Calculated properties

1. hexagonal Be2 Hf1 (P6/mmm, #191), (11$\bar{2}$0) surface plane, 11.3 Å thick film: HSE06 hybrid DFT calculated band-gap energy 0.00 eV
2. NiTa2O6 (P42/mnm), (100) surface, 7.1 Å film: HSE06 hybrid DFT ionization potential (IP) 8.62 eV
3. orthorhombic C1 Si4 Sn1 (Imm2, #44): DFT (PBEsol) N(E) within ~0.4 eV of E$_{F}$ 0.248 states/eV per atom
4. rhombohedral ordered In$_{0.5}$Al$_{0.5}$N (R3m, #160), arsenic-for-nitrogen substitution (next to 1 Al and 3 In), 1-in-16 replacement: r2SCAN meta-GGA lattice parameter along the a axis 3.346 angstrom, c-axis length 33.55 angstrom, average nearest-neighbor distance at the 4-coordinate dopant site 2.343 angstrom, per-atom volume change ΔV/V$_{0}$ 4.790 %
5. Rh4Co (I4/m), neutral Co vacancy, 30-atom cell, Co-rich: HSE06 hybrid DFT (remark: doubtful: it includes the strain energy of another functional's geometry) formation energy 2.20 eV
6. MgY3N (Pm-3m), neutral Y interstitial, 40-atom cell, from the pure elements: r2SCAN meta-GGA formation energy 4.54 eV
7. hexagonal F1 Se1 Y1 (P6$_{3}$/mmc, #194), (10$\bar{1}$0) surface plane, 3.5 Å thick film: HSE06 hybrid DFT surface energy σ 0.56 J m⁻²
8. orthorhombic Ag2 O4 W1 (Pnnm, #58), cadmium-for-silver substitution (site 3 of 4), 1-in-16 replacement: r2SCAN meta-GGA lattice parameter along the a axis 6.255 angstrom, b lattice parameter 10.08 angstrom, c-axis length 11.93 angstrom, average nearest-neighbor distance at the 2-coordinate dopant site 2.175 angstrom, per-atom volume change ΔV/V$_{0}$ -0.639 %
9. trigonal Cs1 Rb1 Se1 Te1 (P3m1, #156), neutral selenium-on-tellurium antisite defect, pure-element reservoirs, 36-atom supercell: MS1 (remark: doubtful: it includes the strain energy of another functional's geometry) formation energy -0.27 eV
10. tetragonal Ag4 Cu1 (P4/mmm, #123), (1 1 0) surface plane, 6.1 Å thick film: HSE06 hybrid DFT N(E) within ~0.2 eV of E$_{F}$ 0.270 states/eV per atom
11. rhombohedral Mn3 Rh1 Te8 (R$\bar{3}$m, #166), 2D form, layer number N = 1: PBEsol+DMFT largest persistent d-electron local moment in the paramagnet 3.166 μ_B, maximum short-time (τ = 0) d-shell moment 3.386 μ_B
12. tetragonal Pt6 Rh1 Ru1 (P4/mmm, #123), neutral vacant rhodium site, pure-element reservoirs, 32-atom supercell: DFT (PBEsol) formation energy 0.92 eV
13. tetragonal Ag1 Cu3 Pd2 (P4/mmm, #123), (1 0 1) surface plane, 11.4 Å thick film: r²SCAN+rVV10+SOC work function φ 4.61 eV
14. monoclinic Pb5 S3 Se3 Sn1 (Cm, #8): HSE06 hybrid DFT calculated band-gap energy 0.69 eV
15. monoclinic Ge5 Si4 Sn3 (Pm, #6), boron-for-silicon substitution (next to 3 Ge and 1 Si), 6.25% B doping: SG4 N(E) within ~0.4 eV of E$_{F}$ 0.110 states/eV per atom
16. trigonal Mg1 O1 (P3m1, #156), nitrogen-for-oxygen substitution (site 4 of 6), 1-in-24 replacement: PBEsol+D3(BJ) total spin magnetic moment of the cell 1 μ_B, largest local spin magnetic moment μ$_{spin}$ 0.511 μ_B
17. orthorhombic ordered NbAs$_{0.5}$P$_{0.5}$ (Imm2, #44): PET-OMat-S (machine-learned potential) wavenumber of the lowest-lying optical phonon at the Brillouin zone centre (negative if imaginary) 110.2 cm⁻¹
18. trigonal S1 Zn1 (P3m1, #156), selenium-for-zinc substitution (site 1 of 8), 1-in-24 replacement: HSE06 hybrid DFT (remark: doubtful: it includes the strain energy of another functional's geometry) substitutional energy 4.12 eV
19. monoclinic ordered In$_{0.5}$Ga$_{0.5}$P (Cm, #8), (0 1 0) surface plane, 4.0 Å thick film: PBEsol+D3(BJ) E$_{vac}$ − E$_{CBM}$ 3.58 eV
20. monoclinic S3 Zr1 (P2$_{1}$/m, #11), manganese-for-sulfur substitution (site 1 of 3), 1-in-24 replacement: rVV10 (remark: doubtful: the moment doesn't fit the electron count, so bands are partly filled on this k-mesh) total spin magnetic moment of the cell 4.333 μ_B, largest local spin magnetic moment μ$_{spin}$ 3.743 μ_B
21. orthorhombic Al4 C1 O4 (Cmc2$_{1}$, #36), lead-for-aluminum substitution (site 3 of 3), 12.5% Pb doping: r²SCAN+rVV10 calculated ε(lowest unoccupied) − ε(highest occupied) 0.998 eV
22. VNiGa (I4mm), neutral Ni-on-V antisite, 27-atom cell: r²SCAN+rVV10 N(E) within ~0.4 eV of E$_{F}$ 0.757 states/eV per atom
23. monoclinic Co1 Hf2 Si2 (C2/m, #12), (0 1 0) surface plane, 7.7 Å thick film: DFT (PBEsol) surface energy σ 2.71 J m⁻²
24. monoclinic In2 Pt2 Sr1 (C2/m, #12): MACE-MPA-0 (machine-learned potential) enthalpy of formation -0.67 eV per atom
25. triclinic F6 Ga1 Pd1 (P$\bar{1}$, #2), neutral vacant fluorine site (site 2 of 3), periodic cell with 32 atoms: HSE06 hybrid DFT N(E) within ~0.4 eV of E$_{F}$ 0.299 states/eV per atom
26. rhombohedral Ag3 Cu4 (R3, #146), neutral vacant copper site (site 1 of 2), periodic cell with 28 atoms: HSE06 hybrid DFT N(E) within ~0.4 eV of E$_{F}$ 0.232 states/eV per atom
27. triclinic Ga1 In4 Mg2 (P1, #1): DFT-LDA N(E) within ~0.4 eV of E$_{F}$ 0.407 states/eV per atom
28. cubic Ba4 Bi1 Hg4 K4 Sb3 (P$\bar{4}$3m, #215): HSE06 hybrid DFT mass per unit volume 5.897 g/cm3, mean nearest-neighbour distance 3.613 angstrom, lattice parameter along the a axis 8.370 angstrom, average distance from Bi to its 8 nearest neighbors 3.644 angstrom, average distance from Sb to its 8 nearest neighbors 3.618 angstrom
29. monoclinic Al1 Bi1 S2 (P2/c, #13), (0 1 0) surface plane, 10.5 Å thick film: r2SCAN meta-GGA surface energy σ 0.48 J m⁻²
30. orthorhombic Ba2 O5 W1 (Pnma, #62): HSE06 hybrid DFT calculated max. energy gap near E$_{F}$ 4.269 eV, calculated ε(lowest unoccupied) − ε(highest occupied) 4.269 eV; vs observed: band gap 3.9 eV (powder, UV-vis diffuse reflectance)
31. In5AsSb4 (I-4), (100) surface, 20.3 Å film: r2SCAN meta-GGA surface energy σ 0.64 J m⁻²
32. monoclinic Hf2 Si4 Ti3 (P2$_{1}$/c, #14): HSE06 hybrid DFT N(E) within ~0.4 eV of E$_{F}$ 0.438 states/eV per atom